{"compound": "trigonal InB5P3Sb3", "space_group": "P3m1, no. 156", "method": "r²SCAN", "mean density of states in a window of roughly ±0.4 eV centred on E_F [states/eV per atom]": 0.137}
{"compound": "monoclinic HSbS2", "space_group": "C2/m, no. 12", "method": "MACE-MPA-0+D3(BJ) (machine-learned potential)", "remark": "without LO-TO splitting", "maximum zone-center phonon frequency (no LO-TO splitting) [cm⁻¹]": 2429}
{"compound": "BAl3AsSb3", "space_group": "R3m", "method": "optB88-vdW", "mean density of states in a window of roughly ±0.2 eV centred on E_F [states/eV per atom]": 0.029}
{"compound": "orthorhombic AuCu3", "space_group": "Pmm2, no. 25", "system": "on the lattice of AuAg3", "method": "PBEsol", "mean density of states in a window of roughly ±0.2 eV centred on E_F [states/eV per atom]": 0.322, "mean carrier speed at the Fermi energy [10⁵ m/s]": 9.057, "Drude plasma energy ħω_p averaged over directions [eV]": 7.088, "orientationally averaged ρλ figure of merit [10⁻¹⁶ Ω m²]": 9.713}
{"compound": "hexagonal Li6AsSb", "space_group": "P-6m2, no. 187", "method": "r2SCAN+SOC", "ΔH_f [eV per atom]": -0.76}
{"compound": "monoclinic Pb6S5", "space_group": "C2/m, no. 12", "system": "+2% biaxial strain in the (001) plane, other dimensions held", "method": "r²SCAN", "remark": "without LO-TO splitting", "maximum zone-center phonon frequency (no LO-TO splitting) [cm⁻¹]": 216}
{"compound": "CdB2SiO6", "space_group": "R-3", "method": "r²SCAN", "static ε_r": 8.8}
{"compound": "rhombohedral Ga3Al2P3N2", "space_group": "R3m, no. 160", "method": "PET-OMAD-S (machine-learned potential)", "Voigt–Reuss–Hill shear modulus [GPa]": 53.13, "E_VRH [GPa]": 136.1, "c11 [GPa]": 173.9, "c12 [GPa]": 63.15, "c13 [GPa]": 57.41, "c33 [GPa]": 233.5}
{"compound": "orthorhombic NbZr3N4", "space_group": "Pmmm, no. 47", "method": "SOGGA11", "mean density of states in a window of roughly ±0.2 eV centred on E_F [states/eV per atom]": 0.353}
{"compound": "α-O", "method": "LDA", "total magnetic moment per atom [Bohr magnetons per atom]": 1.00}
{"compound": "rhombohedral V2SSeTe2", "space_group": "R3m, no. 160", "system": "on the lattice of Zr2SSeTe2", "method": "rVV10", "mean density of states in a window of roughly ±0.2 eV centred on E_F [states/eV per atom]": 0.563, "spin polarisation in the vicinity of the Fermi level [%]": 80.88, "largest single-site spin moment (m_max) [μ_B]": 1.210}
{"compound": "orthorhombic In3AlSbAs3", "space_group": "Pmm2, no. 25", "method": "HSE06", "electron effective mass [m_e]": 0.05}
{"compound": "BiGaF6", "space_group": "R-3", "system": "-0.5% biaxial strain in the (11-20) plane", "method": "PBEsol", "energy relative to the unstrained structure [meV per atom]": 0.135, "mean in-plane stress σ_∥ (positive = tensile) [GPa]": -0.284}
{"compound": "trigonal HfPt2SSe5", "space_group": "P3m1, no. 156", "method": "rVV10", "c33 [GPa]": 36.87, "c44 [GPa]": 17.92, "Poisson's ratio ν_H in the Hill approximation": 0.243}
{"compound": "orthorhombic LiInSSe", "space_group": "I212121, no. 24", "system": "+3% uniaxial strain along [100], other dimensions held", "method": "r²SCAN", "frequency of the lowest Γ-point optical mode (negative values denote imaginary frequencies) [cm⁻¹]": 78.83, "average ε_∞": 4.941, "direction-averaged n(0)": 2.223}
{"compound": "InGaSe2", "space_group": "C2/c", "method": "LDA", "remark": "doubtful", "V/N [Å3/atom]": 24.3}
{"compound": "trigonal Ti2Si3C5", "space_group": "P3m1, no. 156", "system": "on the lattice of W2Si3C5", "method": "MACE-MPA-0 (machine-learned potential)", "remark": "without LO-TO splitting", "maximum zone-center phonon frequency (no LO-TO splitting) [cm⁻¹]": 714}
{"compound": "wurtzite AlN", "space_group": "P63mc, no. 186", "system": "-3.6% biaxial strain in the (10-10) plane", "experiment": "unstrained AlN (P63mc): volume = 10.43 Å³/atom (diffraction)", "method": "PBEsol", "V/N [Å3/atom]": 10.0}
{"compound": "Ir2MnGa", "space_group": "P4/mmm", "method": "r²SCAN", "remark": "without LO-TO splitting", "maximum zone-center phonon frequency (no LO-TO splitting) [cm⁻¹]": 280}
{"compound": "hexagonal CoPd5", "space_group": "P-62m, no. 189", "method": "PBEsol", "frequency of the lowest Γ-point optical mode (negative values denote imaginary frequencies) [cm⁻¹]": 104.5}
{"compound": "Cs2Al2As2S", "space_group": "C2/m", "system": "at 8 GPa", "method": "HSE06", "longest As–X distance (X = first-shell neighbor) [angstrom]": 2.455, "(V − V_0)/V_0 [%]": -17.20}
{"compound": "orthorhombic Cs2PdPt2Se4", "space_group": "Fmmm, no. 69", "method": "HSE06", "calculated energy gap [eV]": 1.71}
{"compound": "monoclinic BiSCl", "space_group": "P21/m, no. 11", "experiment": "BiSCl (Pnma): volume = 25.79 Å³/atom (diffraction)", "method": "r2SCAN+D3(BJ)", "V/N [Å3/atom]": 28.5}
{"compound": "KSePTe", "space_group": "Cc", "method": "r²SCAN", "ΔH_f [eV per atom]": -0.49}